Simulation summary

hexagonal Au3Mn (0001) (space group P63/mmc, no. 194), 11.7 Å film | SevenNet-l3i5 (machine-learned potential) (remark: not the ground state) | surface energy γ 0.7 J/m^2
tetragonal Fe4NbHf5 (101) (space group P4/mmm, no. 123), 6.1 Å film | r2SCAN | calculated energy gap 0.0 eV
tetragonal Ti2HfGe2 (space group P4/mbm, no. 127), C_i[0] center, 30-atom cell, from the pure elements | optB88-vdW (remark: doubtful: it includes the strain energy of another functional's geometry) | ΔE_f -0.1 eV
V2TaMoS8 (space group Pmm2) | PBEsol+DMFT | max. long-lived d moment (PM state) 0.530 μB | largest instantaneous d-electron local moment 1.834 μB
orthorhombic Sn2BaO3 (space group Pnna, no. 52), Va_Sn[0] center, 24-atom cell, from the pure elements | r2SCAN | ΔE_f 3.0 eV
trigonal Hf3S5Te (space group P3m1, no. 156), Bi_Te center, 1 in 4 | HSE06+D3(BJ) | ΔE_sub 1.5 eV
chalcopyrite MgSiAs2, Mn_Si center, 1 in 8 | HSEsol | calculated widest band gap in the vicinity of the Fermi level 1.092 eV | calculated E_gap (HOMO-LUMO) 0.000 eV | net magnetic moment of the simulation cell (spin only) 3 μB | maximum local spin moment 3.929 μB; vs experiment: undoped MgSiAs2 (I-42d): band gap = 1.83 eV
trigonal Cu2Pd7 (space group P-31m, no. 162) | SevenNet-l3i5 (machine-learned potential) | incompressibility 163 GPa
Sc3AsTe (space group P21/m), (100) surface, 19.2 Å film | r2SCAN+SOC | surface energy γ 1.0 J/m^2
Pb4CdTeSSe3 (space group Pm) | HSE06 | calculated energy gap 0.9 eV
hexagonal ZnCr4C2P (space group P-6m2, no. 187), Al_Zn center, 1 in 4 | PBEsol (remark: doubtful: the cells may be in different spin or electronic states, so their differences needn't come from the stated change) | ΔE_sub -0.6 eV
tetragonal Au2Ti (space group I4/mmm, no. 139), Si_Au center, 1 in 18 | PBEsol (remark: doubtful: this method may have relaxed the cell to another structure than the given one) | spin polarisation near the Fermi level 10.44 % | net magnetic moment of the simulation cell (spin only) 2.422 μB | maximum local spin moment 0.459 μB
hexagonal Cd6Ba5 (space group P-6m2, no. 187) | r2SCAN | mean atomic volume 36 Å^3/atom
triclinic CuC2NH2Br (space group P-1, no. 2), 2D sheet, 1 layer | PBEsol | electron affinity χ 3.7 eV
La2Pd4Zn3In (space group P-4m2), neutral La vacancy, 30-atom cell, from the pure elements | HSE06 (remark: doubtful: it includes the strain energy of another functional's geometry) | ΔE_f 3.6 eV
BaVO3Cl (space group Pnma), N substituting for O (2-fold site), 1 in 24 | PBEsol | calculated E_gap (HOMO-LUMO) 0.465 eV
NiCo5Fe6, (10-10)-oriented slab, about 10 Å thick ({211} on the underlying cubic axes), with Mo for the outermost Fe | PBEsol | mean nearest-neighbor separation 2.348 Å | thickness excluding van der Waals radii 9.232 Å | distance from a substituted site to the nearest host atom in the film 2.304 Å
monoclinic AuKRbSb (space group P21/m, no. 11), Va_K[0] center, 32-atom cell, from the pure elements | PBEsol (remark: doubtful) | ΔE_f 1.5 eV
tetragonal Ga3Fe (space group P42/mnm, no. 136), Be_Ga center (2-fold site), 1 in 24 | HSE06 (remark: doubtful: it includes the strain energy of another functional's geometry) | ΔE_sub 1.4 eV
hexagonal PuCl3 (space group P63/m, no. 176) | LDA+U | maximum local spin moment 4.780 μB
tetragonal AuTaHf2 (110) (space group P4/mmm, no. 123), 11.8 Å film | HSE06 | calculated energy gap 0.0 eV
monoclinic Mo2Nb5Ti5 (space group C2/m, no. 12), Ti_Nb[0] center (next to 4 Nb and 10 Ti), 36-atom cell | rev-vdW-DF2 | D(E) averaged from about 0.4 eV below to about 0.4 eV above E_F 1.473 states/eV per atom
trigonal BiCoRbCl6 (space group P312, no. 149) | r2SCAN+rVV10 (remark: doubtful: it includes the strain energy of another functional's geometry) | formation energy per atom -1.4 eV/atom
tetragonal HfSc4Mg3 (space group P4/mmm, no. 123) | HSE06 | calculated energy gap 0.0 eV
orthorhombic AlCa2Si (space group Amm2, no. 38) | PET-OMat-S (machine-learned potential) | G_Hill 31.82 GPa | modulus of elasticity (Hill average) 76.43 GPa | Poisson's ratio ν_H in the Hill approximation 0.201 | polycrystalline longitudinal sound velocity 6.279 km/s | polycrystalline transverse sound velocity 3.842 km/s | elastic Debye temperature θ_D 426.1 K
monoclinic In2Sc3Y3N8 (space group P2/m, no. 10), C_N center (next to 1 In, 2 Sc and 3 Y), 1 in 16 | r2SCAN | a-axis lattice constant 5.731 Å | cell length b 3.345 Å | lattice constant c 11.02 Å | average distance from the dopant site to its 6 nearest neighbors 2.385 Å | volume change per atom 0.688 %
rhombohedral Ru4WTi3 (space group R-3m, no. 166) | WC | D(E) averaged from about 0.2 eV below to about 0.2 eV above E_F 1.117 states/eV per atom
TaCu5 (space group P4/mmm) | r2SCAN+SOC (remark: doubtful: it includes the strain energy of another functional's geometry) | formation energy per atom 0.1 eV/atom
Y2Sc3 (space group I4/mmm) | PBEsol | mean atomic volume 26 Å^3/atom
β-MoZnO4, Pd_Zn center, 1 in 4 | PBEsol+DMFT | max. long-lived d moment (PM state) 1.494 μB | largest instantaneous d-electron local moment 1.647 μB
trigonal Ni2Co (0001) (space group P-3m1, no. 164), 12.0 Å film | WC | surface energy γ 2.5 J/m^2
cubic BAs (space group F-43m, no. 216) | PET-OMAD-S (machine-learned potential) | formation energy per atom 0.0 eV/atom